First-principles data

Crystal, Symmetry, Case, Theory, Remark, Result, measured
Ca6Sn2NH, #225, -, HSE06 hybrid DFT, -, calculated least direct gap 0.99 eV, -
Li3Ni7TiO11, P1, (01-1) surface, r2SCAN meta-GGA, may be polar, surface energy 1.38 J/m2, -
DyGaTe, P-3m1, -, r2SCAN meta-GGA, -, resistivity at 300 K of a square wire 8 nm wide in r2SCAN 107.5 μΩ cm, -
GaAl2Si4As3, R3m, -, r2SCAN+rVV10, -, density 3.54 g/cm³; energy above competing phases 40 meV/atom; cohesive energy 4.19 eV/atom, -
RbBiO3, #221, -, r2SCAN meta-GGA, -, density 7.43 g/cm³; cohesive energy 3.49 eV/atom; states at Fermi level 0.45 per eV per atom, -
HgBeTe2, I-42d, (102) surface, r2SCAN+rVV10, -, ionization energy 5.36 eV, -
Mg6GeSb, #129, -, r2SCAN meta-GGA, -, density 2.99 g/cm³; energy above competing phases 50 meV/atom; cohesive energy 2.33 eV/atom; states at Fermi level 0.18 per eV per atom, -
K3TlF6, #14, -, r2SCAN+rVV10, -, energy of formation -2.70 eV/atom, -
MgMnSn, #62, -, r2SCAN meta-GGA, -, density 5.14 g/cm³; energy above competing phases 49 meV/atom; cohesive energy 2.85 eV/atom; states at Fermi level 0.06 per eV per atom, -
cubic PdS2, -, (100) slab, r2SCAN meta-GGA, -, surface energy 0.24 J/m2, -
Ca3Al2As4, C2/c, -, HSE06 hybrid DFT, -, calculated least direct gap 1.73 eV; density 3.60 g/cm³; energy above competing phases -20 meV/atom, "density = 3.71 g/cm³ (X-ray density, X-ray diffraction)"
Cr4SiB4, #71, -, r2SCAN meta-GGA, -, energy of formation -0.37 eV/atom, -
ordered ZnI2.5Cl0.5, #11, -, r2SCANh, -, energy of formation -0.68 eV/atom, -
Pt6SbAsTe2, #160, (0001) slab, r2SCAN+D4, -, surface energy 0.27 J/m2, -
BaLaSbTe, #123, -, r2SCAN meta-GGA, -, volume 39.1 Å³/atom, -
Ta2Fe4ZnSi, P4/mmm, -, r2SCAN+rVV10, -, density 11.59 g/cm³; energy above competing phases 133 meV/atom; cohesive energy 5.52 eV/atom, -
Sc6WO12, #148, -, HSE06 hybrid DFT, -, energy of formation -3.41 eV/atom, formation enthalpy = -6577.2 kJ/mol
LiTlS, #129, "temperature: 900, bands: hse06, carriers: electrons, doping: 19", r2SCAN's bands fitted to HSE06's (with spin-orbit coupling), -, "band gap of the bands used, in HSE06 with spin-orbit coupling 1.46 eV", -
InO, #139, -, mBJ, -, calculated excess of the least direct gap over the band gap in mBJ 0.00 eV, -
AlVWO6, #65, -, r2SCAN+U, -, largest atomic moment 1.48 μB; magnetisation 0.00 T; lead of parallel spins over the best other order -21 meV per magnetic atom, -
Na4YSb3Se8, #166, (10-11) slab, r2SCAN meta-GGA, -, surface energy 0.35 J/m2, -
calciotantite (CaTa4O11), -, -, r2SCAN+U, -, bulk modulus 189 GPa, -
Nb3Si2, P4/mbm, -, r2SCAN meta-GGA, -, energy of formation -0.70 eV/atom, -
Cd5Ga2Sb2S5, #44, (010) slab, r2SCAN+rVV10, -, ionization energy 4.83 eV, -
Ru2GaP, P21, -, DFT-LDA, -, net moment 0.00 μB/atom, -
LiAsO3, R3c, -, r2SCAN meta-GGA, -, volume 8.6 Å³/atom, LiAsO3 (R-3): volume = 9.48 Å³/atom (diffraction)
Bi2Sb, I4/mmm, (110) surface, r2SCAN+rVV10, -, work function 4.06 eV, -
Pb4La4Ti7O24, #143, -, r2SCANh, -, net moment 0.00 μB/atom, -
Ti6Si2B, P-62m, -, "a calculation of the electrons' pair interaction (RPA screening on LDA's bands, with Morel-Anderson retardation)", -, Coulomb repulsion μ* for phonons of 25 meV 0.08, -
TlSe-type TlInS2, #140, -, r2SCAN+rVV10, -, energy of formation -0.68 eV/atom, -
zinc-blende InSb, F-43m, (311) surface, r2SCAN+rVV10, -, surface energy 0.64 J/m2, -
CdTe, -, -, DD-r2SCANH with spin-orbit coupling, -, excess of the least direct gap over the band gap by DD-r2SCANH 0.00 eV, -